[HSE06] MnGa₂S₂Se₂ in No. 1, Sn_Ga defect (site 2 of 2), sublattice concentration 1/10: calculated maximum gap around the Fermi energy = 1.290 eV, calculated HOMO-LUMO gap = 0.793 eV, net μ_spin per cell = 24 μ_B, largest atomic spin magnetic moment = 4.504 μ_B
[HSE06] Ge₈S₃Se₄Te in No. 8, Cu_Ge defect (site 5 of 8), sublattice concentration 1/24 (remark: doubtful: it relaxed to a cell whose proportions differ from the given one's by over 8%): calculated maximum gap around the Fermi energy = 0.299 eV, calculated HOMO-LUMO gap = 0.000 eV
[DD-r2SCANH] MgLa2GeO6 in R-3, Sn substituting for Mg, 1 in 4 (remark: doubtful): calculated maximum gap around the Fermi energy = 3.385 eV
[DD-RSH-CAM] chalcopyrite silver aluminum disulfide: calculated maximum gap around the Fermi energy = 3.795 eV, calculated HOMO-LUMO gap = 3.795 eV [expt.: band gap = 3.13 eV (single crystal, room-temperature gap)]
[HSE06] Sr₂SbSnAs in No. 2, neutral Vac_Sb defect, supercell size: 30 atoms: calculated maximum gap around the Fermi energy = 0.319 eV, calculated HOMO-LUMO gap = 0.000 eV
[HSEsol] MgSnSi₂O₆, neutral Mg_Si defect in a sheet, supercell size: 30 atoms: calculated maximum gap around the Fermi energy = 3.791 eV, calculated HOMO-LUMO gap = 0.084 eV, net μ_spin per cell = 2 μ_B, largest atomic spin magnetic moment = 0.218 μ_B
[HSE06] HgZnTe2 in C222, neutral Te vacancy (site 2 of 2), 24-atom cell: calculated maximum gap around the Fermi energy = 1.287 eV, calculated HOMO-LUMO gap = 1.287 eV
[HSE06] WMoSeTe₃, sheet: calculated maximum gap around the Fermi energy = 1.567 eV, calculated HOMO-LUMO gap = 1.567 eV
[HSE06] Sr₃MoO₆ in No. 14, Se_O defect (site 3 of 3), sublattice concentration 1/24: calculated maximum gap around the Fermi energy = 3.014 eV, calculated HOMO-LUMO gap = 3.014 eV
[MN15] Mg₂CdSe₂Te in No. 8, Hg_Cd defect, sublattice concentration 1/6: calculated maximum gap around the Fermi energy = 3.812 eV, calculated HOMO-LUMO gap = 3.812 eV
[HSE06] stannite CCdTS, Ga_Sn defect, sublattice concentration 1/4: calculated maximum gap around the Fermi energy = 1.247 eV, calculated HOMO-LUMO gap = 0.000 eV [expt.: undoped Cu2CdSnS4 (stannite, I-42m): band gap = 1.29 eV (direct)]
[HSE06] Mn₃WO₆ in No. 148, neutral Mn_W defect (site 1 of 2), supercell size: 40 atoms (remark: not the ground state): calculated maximum gap around the Fermi energy = 0.736 eV, calculated HOMO-LUMO gap = 0.517 eV, net μ_spin per cell = 61 μ_B, largest atomic spin magnetic moment = 4.321 μ_B